Simulation summary

defect chalcopyrite CdGa₂S₄ (I-4, No. 82)
functional: r2SCAN
modulus of rigidity: 23 GPa
elastic modulus (E): 59 GPa

CuLi₂Mg₆ (P-62m, No. 189)
functional: r2SCAN
Wulff-shape surface energy Σγ_hkl A_hkl/ΣA_hkl: 0.69 J m⁻²
surface area fraction of the dominant form on the equilibrium crystal shape: 52 %
flatness of the Wulff construction: 1
elongation of the Wulff polyhedron: 1.23
particle sphericity from the Wulff construction: 0.93
formation energy at a particle size of 5 nm: 0.086 eV per atom

HIrO₃ (C2/c, No. 15)
functional: r2SCAN
net magnetic moment μ: 0.00 Bohr magnetons per atom

Ba₃Nb₂O₉Sr (P6₃/m, No. 176)
functional: r2SCAN
incompressibility: 90 GPa

wurtzite-derived Mg₂N₃P, (100) facet
functional: DD-RSH-CAM, as a correction to r2SCAN
remark: about 1.2 eV more on a face of like energy
E_vac − E_VBM (DD-RSH-CAM): 4.86 eV
DD-RSH-CAM electron affinity: -1.15 eV

Cu₃Sn (P6₃/mmc, No. 194), (0001) facet
functional: r2SCAN
vacuum work function: 4.65 eV

HoIn₆Ni₄ (I-42m, No. 121), (110) facet
functional: r2SCAN
r2SCAN-calculated fluorine adsorption energy ΔE_F: -1.844 eV

O₆ScY₃ (Ia-3, No. 206)
functional: r2SCAN
ρ: 4.79 g/cc
energy relative to competing phases: 29 meV per atom
cohesive energy per atom: 7.19 eV per atom

ordered In₁.₅Ga₀.₅O₃ (Ia-3, No. 206), Cl in an interstitial position
functional: r2SCAN, against HSE06's band edges
donor level below the CBM: 1.33 eV
acceptor ionization energy: 1.42 eV
deepest defect level measured from the nearest band edge: 1.33 eV

monoclinic NiO₄W, start: r²SCAN
functional: spin-polarised G0W0 from r2SCAN (with r2SCAN+U's spin-orbit coupling added)
G0W0 quasiparticle band gap including spin-orbit coupling (r2SCAN starting point): 3.44 eV
CBM exchange splitting Δex (G₀W₀/r²SCAN + SOC): 0.00 eV
energy of the lowest unoccupied d level above the conduction band minimum (G0W0 on r2SCAN, with SOC): 0.00 eV

AsO₈Pr₂V (I-4m2, No. 119)
functional: HSE06
remark: without spin-orbit coupling
HSE06 conduction-band complexity factor: 0.9
minimum eigenvalue of the electron effective mass tensor at the HSE06 level: 1.76 m₀
HSE06 conduction-band effective mass in the heavy-mass direction: 2.10 m₀
HSE06 minimum direct CB1–CB2 splitting near the CBM: 0.38 eV
assured electron complexity factor (HSE06): 0.9
assured DOS mass md* for electrons from HSE06: 1.76 m₀

Bi₂Ga₄O₉ (Pbam, No. 55)
functional: DD-RSH-CAM with spin-orbit coupling
calculated band-gap energy: 5.01 eV
measured: band gap 2.75 eV (powder)

InPd₇ (Fm-3m, No. 225)
functional: r2SCAN
ρ: 11.59 g/cc
energy relative to competing phases: 13 meV per atom
cohesive energy per atom: 4.13 eV per atom
total DOS at the Fermi energy: 1.35 per eV per atom

O₃Rb₃Tl (P2₁/c, No. 14)
functional: r2SCAN
formation enthalpy: -1.21 eV per atom

cubic B₁₂Sc, (210) facet
functional: PBEsol
surface energy σ: 2.87 J m⁻²

In₂Mg₆Sr (P4/mmm, No. 123), (111) facet
functional: r2SCAN
surface energy σ: 0.74 J m⁻²

Fe₂Lu₂NP₂ (C2/m, No. 12)
functional: r2SCAN
modulus of rigidity: 62 GPa
elastic modulus (E): 158 GPa

AsNdPd (P6₃/mmc, No. 194), (0001) facet
functional: r2SCAN
surface energy σ: 1.36 J m⁻²

C₁₆FeNb₈Ti₇ (P-1, No. 2), nonmagnetic calculation
functional: r2SCAN
calculated band-gap energy: 0.00 eV

La₄O₁₉Os₆ (I23, No. 197)
functional: r2SCAN, with faces that a learned potential relaxed and DFT didn't
formation energy of a 5 nm nanoparticle from MLIP-relaxed slabs (no DFT relaxation): -1.932 eV per atom

Ta2W3N6 (P63/mcm)
functional: r2SCAN
volume per atom: 10.9 A^3/atom

pyrophanite (MnO₃Ti) (R-3, No. 148), (0001) facet
functional: the study of adsorption in HSE06 (starting from r2SCAN's structures)
HSE06 adsorption energy of OH: 0.70 eV

MoO₅Y₂ (Pnma, No. 62)
functional: HSE06
calculated band-gap energy: 2.65 eV

Hf₂Si₂Ti (P4/mbm, No. 127), (111) facet
functional: r2SCAN
vacuum work function: 4.22 eV